DFT results

| Compound | Space group | System | Functional | Remark | Result | lab value |
|---|---|---|---|---|---|---|
| rhombohedral AlTiO3 | No. 148 | - | PBEsol | - | degree of spin polarisation around E_F 97.29 %; largest local magnetic moment (spin contribution) 0.828 Bohr magnetons; relative total energy (R32 phase taken as zero) -25.86 meV atom⁻¹ | - |
| monoclinic TiGeSi | No. 15 | biaxially strained by +1.6% in the (001) plane, cell otherwise fixed | BLYP | - | electronic DOS in a window of about ±0.2 eV centered on the Fermi energy 0.388 states/eV per atom; elastic strain energy 5.034 meV atom⁻¹; mean in-plane normal stress in the tension-positive convention 2.903 GPa | - |
| InBAsSb | Pmm2 | - | r2SCAN+rVV10 | - | volume per atom 23 Å^3/atom | - |
| CsCl-type AgF | - | ε_biax = -2% in the (001) plane | PBE | doubtful | electronic DOS in a window of about ±0.2 eV centered on the Fermi energy 0.115 states/eV per atom | - |
| ZnPtF6 | R-3 | - | PBEsol | - | calculated direct gap E_g,dir 2.134 eV | - |
| tetragonal Ti3MoW2Si3 | No. 107 | - | PET-MAD-S 1.6 (machine-learned potential) | - | formation energy from the elements -0.2 eV atom⁻¹ | - |
| Ga4Te2SeS | P3m1 | P3m1 order with 0% unlike pairs | LDA | - | volume per atom 25 Å^3/atom | - |
| ScLuO3 | P3m1 | -1% uniaxial strain along [1-100] | PBEsol | - | elastic strain energy 0.063 meV atom⁻¹; longitudinal stress in uniaxial tension (+) or compression (−) -0.252 GPa | - |
| monoclinic PbSi5N8 | No. 6 | - | MACE-MPA-0 (machine-learned potential) | - | G_VRH 70.87 GPa; E_Hill 183.2 GPa; Poisson's ratio from the Hill-averaged bulk and shear moduli 0.293; isotropic aggregate V_P 7.167 km/s; transverse wave speed c_T in a polycrystalline solid 3.880 km/s; Debye temperature from elastic wave velocities 569.8 K | - |
| CaCdC2O6 | R-3 | - | PBEsol | - | volume per atom 12 Å^3/atom | - |
| α-NaOH | No. 63 | - | PET-OMat-S (machine-learned potential) | - | volume per atom 11 Å^3/atom | NaOH (P21/m): volume = 10.98 Å³/atom (diffraction) |
| Co2SbAsS2 | P21 | +0.8% biaxial strain in the (001) plane | PBE | - | hole effective mass m_h* harmonically averaged over directions 0.530 m₀; elastic strain energy 1.762 meV atom⁻¹; mean in-plane normal stress in the tension-positive convention 2.354 GPa | - |
| tetragonal SnAs2S2Te2 | No. 119 | - | LDA | - | volume per atom 24 Å^3/atom | - |
| monoclinic ZrHf2Se5Te | No. 8 | ε_biax = -3% in the (100) plane | optB88-vdW | doubtful | electronic DOS in a window of about ±0.2 eV centered on the Fermi energy 0.116 states/eV per atom | - |
| orthorhombic W2Pb6O10Br3Cl | No. 38 | uniaxial strain ε = +2% along [001] | HSE06@PBE | - | calculated direct gap E_g,dir 3.925 eV | - |
| trigonal HgCdSSe | No. 156 | +1.5% strain along the [11-20] axis, no transverse cell relaxation | PBE | - | lowest zone-center optical phonon frequency (negative if imaginary) 29.37 cm^-1 | - |
| zircon-type YAsO4 | No. 141 | uniaxial strain ε = +0.8% along [100] | PBE | - | c 6.347 Å; mass density 4.629 g cm⁻³; nearest-neighbor distance averaged over all atoms 1.821 Å; d_min(Y–first shell) 2.323 Å; first-shell Y bond distance (max.) 2.426 Å; mean lateral strain ε_lat -0.130 % | unstrained YAsO4 (chernovite, I41/amd): a = 7.039, c = 6.272 Å (single crystal), density = 4.87 g/cm³ |
| As2S3 | - | ultrathin sheet, at the lattice parameters of As2Se3 | PBE0@PBE | - | IP 6.4 eV | - |
| Ge2SSe | - | ultrathin sheet, ε_biax = -1% in plane | r2SCAN | doubtful: it relaxed to a cell whose proportions differ from the given one's by over 8% | calculated direct gap E_g,dir 1.926 eV | - |
| rhombohedral GaInSSe | No. 160 | uniaxial strain ε = -3% along [11-20] | LDA | - | hole effective mass m_h* harmonically averaged over directions 0.262 m₀ | - |
| hexagonal MoWC2 | No. 194 | ε_biax = -0.75% in the (0001) plane | PET-OMat-S (machine-learned potential) | - | elastic strain energy 2.703 meV atom⁻¹; mean in-plane normal stress in the tension-positive convention -5.562 GPa | - |
| orthorhombic PtCoFe2 | No. 38 | uniaxial strain ε = +1.5% along [001] | PBE | - | first-shell Co bond distance (max.) 2.691 Å; mean lateral strain ε_lat -0.545 % | - |
| Pt3Te2 | - | ultrathin sheet, ε_biax = -1% in plane | PBE | without LO-TO splitting | highest-frequency Γ mode without LO–TO splitting 188 cm^-1 | - |
| monoclinic IrPdSi2 | No. 11 | - | TPSS | doubtful: it includes the strain energy of another functional's geometry | formation energy from the elements -0.6 eV atom⁻¹ | - |